First-principles data

DFT (PBEsol) run on Ge2Si (#12) finished: shortest Si–neighbor distance in the first coordination shell = 2.356 Å, maximum distance from Si to its first-shell neighbors = 2.415 Å
DFT (PBE) run on BiAlO3 (#160) finished: cell parameter a = 5.412 Å, unit cell dimension c = 6.789 Å, density ρ = 8.213 g/cm3, ⟨d_NN⟩ = 1.960 Å, shortest Bi–neighbor distance in the first coordination shell = 2.288 Å, maximum distance from Bi to its first-shell neighbors = 2.288 Å [lab value: BiAlO3 (perovskite, R3c): density = 8.201 g/cm³ (from unit-cell volume)]
DFT (PBE) run on Cs6OCl4 (#167), +1% (0001) biaxial strain finished: cell parameter a = 13.71 Å, unit cell dimension c = 16.86 Å, density ρ = 3.466 g/cm3, ⟨d_NN⟩ = 3.140 Å, shortest Cl–neighbor distance in the first coordination shell = 3.470 Å, maximum distance from Cl to its first-shell neighbors = 3.931 Å [lab value: unstrained Cs6OCl4 (R-3c): a = 13.247, c = 16.58 Å (diffraction)]
HSEsol run on InGa2As3 (Imm2), +1% biaxial strain in the (010) plane, other dimensions held finished: computed E_g (direct) = 0.680 eV
r2SCAN meta-GGA run on LaBi2FeO6 (R3), at 5 GPa finished: volume per atom = 14.2 Å3/atom
r2SCAN+D3(BJ) run on KNaTa2S6 (#123), pressure: 8 GPa finished: volume per atom = 20.6 Å3/atom
MACE-MPA-0+D3(BJ) (machine-learned potential) run on TlRbAu2O4 (#38) (remark: doubtful: it relaxed to a cell whose proportions differ from the given one's by over 8%) finished: wavenumber of the lowest-lying optical phonon at the Brillouin zone centre (negative if imaginary) = 39.67 1/cm
DFT (PBEsol) run on NaAgLi2H8N4 (C2), +2.4% uniaxial strain along [001] (remark: doubtful) finished: hole effective mass m_h* harmonically averaged over directions = 1.701 m0
GFN1-xTB (tight binding) run on Sn3GeSi2 (#156) finished: volume per atom = 27.7 Å3/atom
PET-OMAD-S (machine-learned potential) run on K3TaO8 (#121) finished: volume per atom = 15.0 Å3/atom
PBE+D3(BJ) run on Mo3VS8 (Imm2), +1% uniaxial strain along [001] finished: volume per atom = 17.1 Å3/atom
DFT (PBEsol) run on ordered MnSe0.5Te0.5 (#187), +2.4% biaxial (0001) strain at constant perpendicular cell length finished: largest local spin magnetic moment μ_spin = 4.054 μB